compound	symmetry	case	theory	remark	mean atomic volume [Å^3/atom]	experiment
MgZrTa2O8	#8	biaxial ε_∥ = +2%, (001) plane	DFT (PBE)	-	13	-
spinel CuCr2Se4	-	-	DFT (PBE)	-	20	volume 19.72 Å³/atom (293 K, diffraction)
ordered Ga0.5In0.5As0.5Sb0.5	#12	-	PET-OMat-S (machine-learned potential)	-	24	-
C14 TiFe2	-	ε_[0001] = +1.2%, uniaxial	DFT (PBE)	doubtful	13	unstrained TiFe2 (P63/mmc): volume 13.00 Å³/atom (diffraction)